Simulation summary

HfSc3N4 in Pm-3m, cubic, [001] axis strained uniaxially by +3% | DFT-r2SCAN | calculated energy band gap: 0.0 eV
TiNbAlC in P-6m2, hexagonal | DFT-PBE | calculated energy band gap: 0.0 eV
TiTaC2 in P63mc | DFT-PBE | mean atomic volume: 12 Å³/atom
HfZrN in Cmmm, at 16 GPa | MACE-MPA-0 (machine-learned potential) | mean atomic volume: 15 Å³/atom
CoAg in P-6m2, hexagonal | DFT-r2SCAN | electronic density of states near the Fermi level (within about 0.2 eV): 0.509 states/eV per atom | mean carrier speed at the Fermi energy: 5.442 10⁵ m/s | spin polarisation of the electronic states near the Fermi level: -50.99 % | largest atomic spin magnetic moment: 2.091 μ_B
In2GeSiO7 in Cm, monoclinic, sheared by +2.25% between the [001] and [010] axes | DFT-PBEsol (remark: doubtful) | hole effective mass (harmonic mean over directions): 2.397 m_e
B2 VRu in Pm-3m, cubic, (001) biaxial strain, ε = +2% | DFT-PBEsol | wavenumber of the lowest-lying optical phonon at the Brillouin zone centre (negative if imaginary): 93.33 cm⁻¹
CdMg3O4 in Cm, monoclinic | DFT-PBEsol | electron effective mass m*: 0.29 m_e
layered LiCoO2 in R-3m, -1.5% biaxial strain in the (11-20) plane | BLYP | calculated energy band gap: 0.9 eV
Sn2ZrTiO6 in Pmm2, orthorhombic, [010] axis strained uniaxially by -3% | DFT-r2SCAN (remark: doubtful) | electron effective mass m*: 1.55 m_e
D03 Cu3Sn | DFT-PBE | mean atomic volume: 15 Å³/atom [experiment: Cu3Sn (Cmcm): volume = 14.29 Å³/atom (293 K, diffraction)]
AgInBi2 in Immm, orthorhombic, (001) biaxial strain, ε = -2% | DFT-PBE | calculated energy band gap: 0.0 eV